DFT results

compound; symmetry; case; functional; computed electronic band gap [eV]; measured
zinc-blende BP; F-43m; +1.5% biaxial strain in the (110) plane; GW (G0W0@PBE); 1.81; unstrained BP (adamantine, F-43m): band gap = 2.0 eV (300 K)
zinc-blende BN; -; at 12 GPa; HSE06; 6.00; BN (cubic (zincblende), F-43m) at ambient pressure: band gap = 6.0 eV (indirect)
K; Im-3m; -1.6% biaxial strain in the (110) plane; PBE+D3(BJ); 0.00; unstrained K (Im-3m): band gap = 0 eV (a metal, no gap)
PbTiO3; P4mm; -; GW (G0W0@PBE); 3.26; -
ordered Sc0.5Al0.5N; P-4m2; +1% biaxial strain in the (001) plane; PBEsol; 2.06; -
Hf2N2S; P-3m1; at 9 GPa; rev-vdW-DF2; 0.92; -
cubic CdSe; F-43m; +1.6% biaxial strain in the (111) plane; PBE0@PBE; 1.93; unstrained CdSe (sphalerite, F-43m): band gap = 1.7 eV (300 K, direct)
hexagonal HfB2; -; at 7.5 GPa; r2SCAN; 0.00; HfB2 (P6/mmm) at ambient pressure: band gap = 0 eV (a metal, no gap)
wurtzite ZnS; P63mc; -3% uniaxial strain along [0001]; PBEsol; 2.22; unstrained ZnS (2H, P63mc): band gap = 3.91 eV (2 K, gap at Gamma)
2H-SiC; P63mc; +1% biaxial strain in the (10-10) plane; GW (G0W0@PBE); 3.05; unstrained SiC (2H, P63mc): band gap = 3.3 eV (298 K, indirect, approximate)
halite (NaCl); -; -; HSE06@PBE; 6.50; band gap = 8.5 eV (rock-salt, approximate)
BaSr3Cl8; Pm-3m; -; PBE; 5.32; -
wurtzite ZnSe; P63mc; -; PBE0@PBE; 3.15; band gap = 2.8 eV (wurtzite)
TiSiC2; R3m; +2% biaxial strain in the (0001) plane; GW (G0W0@PBE); 1.79; -
zinc-blende AlP; F-43m; +2% uniaxial strain along [111], other dimensions held; PBE; 1.56; unstrained AlP (zincblende, F-43m): band gap = 2.4 eV (indirect)
MgCNi3; Pm-3m; -3.6% biaxial strain in the (001) plane, other dimensions held; PBEsol; 0.00; unstrained MgCNi3 (Pm-3m): band gap = 0 eV (a metal, no gap)